Formula & Symmetry & System & Theory & Remark & Result & experiment \\
\hline
Hf2VAl & P4/mmm & - & r2SCAN & - & magnetization M 0.46 μ_B/atom & - \\
O$_{8}$SbTi$_{3}$Zn$_{2}$ & R$\bar{3}$m, rhombohedral & under biaxial strain of +2% in the (10$\bar{1}$0) plane & PBEsol & - & calculated E$_{g}$ 0.00 eV & - \\
Ti5Mo4Al & P4/mmm & - & PET-OMAD-S (machine-learned potential) & - & lowest optical phonon frequency at Γ (imaginary shown as negative) 39.05 cm⁻¹ & - \\
WCo2Zn & P4/mmm & -1.6% biaxial strain in the (001) plane & LAK & - & DOS near E$_{F}$ (about ±0.2 eV) 0.568 states/eV per atom; mean Fermi velocity ⟨v$_{F}$⟩ 4.911 10⁵ m/s & - \\
C$_{16}$H$_{2}$Br$_{2}$F$_{10}$N$_{4}$ & P$\bar{1}$, triclinic & under an applied pressure of 2 GPa & HSE06+D3 & - & calculated lowest direct bandgap 2.760 eV; m$_{h}$* (harmonic average over directions) 2.327 m_e & - \\
AlMnNi$_{2}$ & P4/mmm, tetragonal & - & PBEsol & - & E$_{f}$ -0.35 eV atom⁻¹ & AlMnNi2 (alloy, Pm-3m): formation enthalpy = -128 kJ/mol (high-temperature direct reaction calorimetry) \\
Zn3Hg5Se4Te4 & Cm & P1 order with 58% unlike pairs & Stillinger-Weber (force field) & - & total energy minus that of the Cm configuration in which 58% of pairs are unlike 0.000 meV/atom & - \\
AsGaInSb & Cm, monoclinic & - & r2SCAN & - & V/N 28.7 A^3/atom & - \\
BeGeLiNaSe$_{4}$ & I$\bar{4}$, tetragonal & ε_[001] = +0.5%, uniaxial & PBEsol & - & V/N 22.7 A^3/atom & - \\
Cd$_{2}$InKS$_{4}$ & I$\bar{4}$2m, tetragonal & - & revM06 & - & calculated E$_{g}$ 3.73 eV & - \\
AsAuSr & P6$_{3}$/mmc, hexagonal & - & PBEsol & - & V/N 24.1 A^3/atom & - \\
AlO$_{3}$Ti & Pnma, orthorhombic & - & SCAN & doubtful: so small a gap may close between the k-points & reflectance R at λ = 589 nm 10.51 %; n(589 nm) 1.955; absorption index k at 589 nm 0.084; n(193 nm) 2.425; absorption index k at 193 nm 1.175 & - \\
C$_{10}$H$_{8}$N$_{2}$S & P$\bar{1}$, triclinic & under an applied pressure of 3 GPa & r²SCAN+D3(BJ)-ATM & - & CBM effective mass 2.34 m_e & - \\
PbZn6Te7 & R3m & - & r2SCAN & - & CBM effective mass 0.92 m_e & - \\
BiGe$_{3}$ScTe$_{6}$ & R3m, rhombohedral & - & rev-vdW-DF2 & doubtful: the average over energy may be far from the value at the Fermi level itself, and can even change the other way & DOS near E$_{F}$ (about ±0.4 eV) 0.352 states/eV per atom & - \\
Co$_{8}$Ru & I4/mmm, tetragonal & - & r2SCAN & - & magnetization M 1.78 μ_B/atom & - \\